Computed values

Experimentally, AgNbO3 (Pbcm) has a band gap of 2.8 eV (polycrystal, UV-vis absorption). At the HSE06 level, AgNbO3 [R3c] shows a calculated Eg (direct) of 3.48 eV.
At the r2SCAN+rVV10 level, alpha-diselenium dibromide shows a formation energy per atom of -0.1 eV atom⁻¹.
According to PBEsol, CaCuSbAs [P4/nmm, No. 129] (wavelength: 633, thickness: 10) has a plasma energy (minimum over polarisation directions) of 2.52 eV, a power reflection coefficient at 633 nm of 58 %, a Q_LSP (−ε′/ε″) at 633 nm of 0.72, a CIELAB lightness of 71, an a* (redness/greenness) of 16 and a CIELAB b* of 10.
According to r2SCAN+rVV10, Cs2LiAlCl6 (cesium lithium aluminum chloride) [Fm-3m, No. 225] (gap: HSE06, wavelength: 589, thickness: 500) has a calculated Kane energy parameter of the lowest vertical band-to-band transition of 0.00 eV.
According to HSE06, matlockite-type BaClF [P4/nmm] has a calculated Eg (direct) of 6.81 eV.
According to r2SCAN, DyPd2Sn intermetallic [P6_3/mmc, No. 194] (remark: 4f moments left out) has a magnetization M of 0.0 Bohr magnetons per atom.
At the PBEsol level, Th3C2N [P-3m1, No. 164] shows a formation energy per atom of -0.7 eV atom⁻¹.
According to r2SCAN+rVV10, Ba3CaLa8Se16 (barium calcium lanthanum selenide) [P-4, No. 81] has a magnetization M of 0.0 Bohr magnetons per atom.
At the HSE06 level, Li2IrSi (lithium iridium silicide) [F-43m, No. 216] shows a formation energy per atom of -0.6 eV atom⁻¹.
According to r2SCAN+rVV10, LaRh3Ga2 intermetallic [P6/mmm, No. 191] has a formation energy per atom of -0.9 eV atom⁻¹.
According to r2SCAN, YSeBr [Pmmn, No. 59] has a clamped-ion dielectric permittivity ε(∞) of 4.65.
According to r2SCAN+rVV10, KAuSe (potassium gold selenide) [Pmma, No. 51] has a magnetization M of 0.0 Bohr magnetons per atom.
At the HSE06 level, SrCaSn2O6 (strontium calcium tin oxide) [R3, No. 146] shows a calculated Eg (direct) of 4.97 eV, a ρ of 5.49 g cm⁻³ and a ΔE vs. competing phases of 25 meV per atom.
At the r2SCAN+rVV10 level, YBi3O2S4 [P4mm, No. 99] shows a formation energy per atom of -1.4 eV atom⁻¹.
At the vdW-DF3-opt2 level, IrSiP [Pmn2_1, No. 31] shows a mean atomic volume of 15 Å³/atom.
According to GW (G0W0@r2SCAN), half-Heusler HfIrSb [F-43m] (start: r²SCAN) has a calculated band-gap energy of 1.6 eV.